DFT results

HSE06@PBE run on Sn3SSe5 [P3m1], +2% (0001) biaxial strain finished: calculated smallest direct gap = 1.054 eV; vs measured: unstrained Sn3SSe5 (alloy, P-3m1): optical gap 1.41 eV (300 K, piezoreflectance)
DFT-PBEsol run on Zn3HgS3Se [Pm] finished: volume = 21.4 Å³/atom
CHGNet 0.3.0 (machine-learned potential) run on Ge5Sn [I-4m2], -0.75% uniaxial strain along [001] (remark: doubtful: it relaxed to a cell whose proportions differ from the given one's by over 8%) finished: volume = 25.9 Å³/atom
PBE+U run on CdCo2As2O8 [Fddd] finished: lattice constant a = 6.779 Å, lattice constant b = 12.62 Å, lattice constant c = 16.29 Å
DFT-PBEsol run on CaCdF4 [Cmmm] finished: bulk modulus = 77 GPa
DFT-r2SCAN run on α-MgSO4, under biaxial strain of -1.5% in the (001) plane, other dimensions fixed finished: mean distance to the nearest neighbour = 1.553 Å, shortest distance from Mg to its first shell of neighbours = 1.992 Å, longest distance from Mg to its first shell of neighbours = 2.107 Å
DFT-PBEsol run on B-type Sc2O3, [001] axis strained uniaxially by +1.5% finished: longest distance from O to its first shell of neighbours = 2.529 Å, mean transverse strain = -0.375 %
DFT-PBEsol run on La2AlNiO6 [P4/mmm] finished: density of states within about 0.2 eV of the Fermi level = 0.099 states/eV per atom, spin polarisation near the Fermi level = 0.53 %
SevenNet-0 (machine-learned potential) run on InAsOF5 [C2/m] finished: formation energy = -1.98 eV/atom
PBEsol+D3(BJ) run on Ga4TeSeS2, 2D sheet, +4% equibiaxial in-plane strain (remark: doubtful) finished: ionization energy = 5.92 eV
DFT-PBEsol run on Mg2YB6 [Cmmm] finished: formation energy = -0.30 eV/atom
SevenNet-l3i5 (machine-learned potential) run on Hg6SSe5 [R3] finished: volume = 30.2 Å³/atom
vdW-DF-C09 run on ZrTi3N4 [Cmmm], [100] axis strained uniaxially by +3% finished: density of states within about 0.4 eV of the Fermi level = 0.402 states/eV per atom
SevenNet-l3i5 (machine-learned potential) run on Sr2LuNbO6 [P4/mmm] (remark: without LO-TO splitting) finished: highest zone-center phonon frequency = 783 cm-1
PBE0 run on GaAl2Sb3 [I-4m2] finished: calculated smallest direct gap = 1.904 eV
PBE+SOC run on rock-salt PbTe (remark: doubtful: the gap is so narrow that the bands may be crossed or inverted) finished: calculated band gap = 0.13 eV; vs measured: band gap 0.19 eV (rock salt, 4 K, earlier experiment)
MACE-MPA-0 (machine-learned potential) run on TaVC2 [P-6] finished: shear modulus (Hill average) = 33.75 GPa, Young's modulus (Hill average) = 96.52 GPa, elastic constant C11 = 219.4 GPa, elastic constant C12 = 213.7 GPa, elastic constant C13 = 198.1 GPa, elastic constant C33 = 539.3 GPa
DFT-PBE run on NaLiO8Cl2 [Amm2], -1.2% biaxial strain in the (100) plane finished: energy relative to the unstrained cell = 1.035 meV/atom, mean in-plane stress, positive in tension = -0.568 GPa
AM05 run on ZrO2 [C2/m] (remark: doubtful: it includes the strain energy of another functional's geometry) finished: formation energy = -3.35 eV/atom; vs measured: ZrO2 (monoclinic, P21/c): formation enthalpy -261.5 kcal/mol, or -3.78 eV/atom (298 K)
DFT (LDA) run on ZrSi2O6 [C222], -4.5% biaxial strain in the (100) plane, other dimensions held finished: calculated smallest direct gap = 5.008 eV
DFT-PBEsol run on wurtzite AlN [P6_3mc], +2.4% strain along [0001], no Poisson relaxation finished: static dielectric constant = 8.8; vs measured: unstrained AlN (wurtzite, P63mc): static permittivity 8.5 (300 K)
MACE-MPA-0+D3(BJ) (machine-learned potential) run on NaHTeO4 [P2_1/c] finished: bulk modulus = 16 GPa
DFT-r2SCAN run on TaNbN2 [Imm2] (remark: doubtful: it includes the strain energy of another functional's geometry) finished: energy relative to the P-6m2 order with 25% unlike pairs = 0.972 meV/atom
DFT-r2SCAN run on MnP-type FeP, +3% (010) biaxial strain finished: volume = 11.9 Å³/atom; vs measured: unstrained FeP (Pnma): volume 11.80 Å³/atom (diffraction)
DFT-PBEsol run on diamond cubic Si [Fd-3m] finished: calculated band gap = 0.50 eV; vs measured: band gap 1.12 eV (diamond cubic, 300 K, absorptance spectroscopy with Tauc analysis)
GW (G0W0 from PBE) run on cubic BaSnO3 [Pm-3m], started as Pm-3m finished: calculated smallest direct gap = 2.543 eV; vs measured: smallest direct gap 3.57 eV (cubic perovskite, single crystal, 300 K, STEM-EELS)
DFT-PBEsol run on alpha-Ge3N4 finished: calculated smallest direct gap = 2.281 eV
DFT-PBEsol run on TiAl [P-6m2], -3% biaxial strain in the (0001) plane, other dimensions held finished: mean distance to the nearest neighbour = 2.759 Å, shortest distance from Al to its first shell of neighbours = 2.759 Å, longest distance from Al to its first shell of neighbours = 2.807 Å
DFT-HSE06 run on BaMnSb2 [I4/mmm], +1% biaxial strain in the (001) plane, other dimensions held finished: largest spin moment on one atom = 4.338 μB; vs measured: BaMnSb2 (I4/mmm): ordered moment 3.95 μB (for Mn, at 4 K, by neutron diffraction, on a single crystal)
r²SCAN+rVV10 run on cerussite (PbCO3) [Pnma], -1% (001) biaxial strain finished: mean electron effective mass = 0.59 m_e
EAM (force field) run on Fe3Co4Pt5 [Pmmm] (remark: without LO-TO splitting) finished: highest zone-center phonon frequency = 259 cm-1
PBE+D3 run on MgAl2S4, 2D sheet finished: electron affinity = 3.19 eV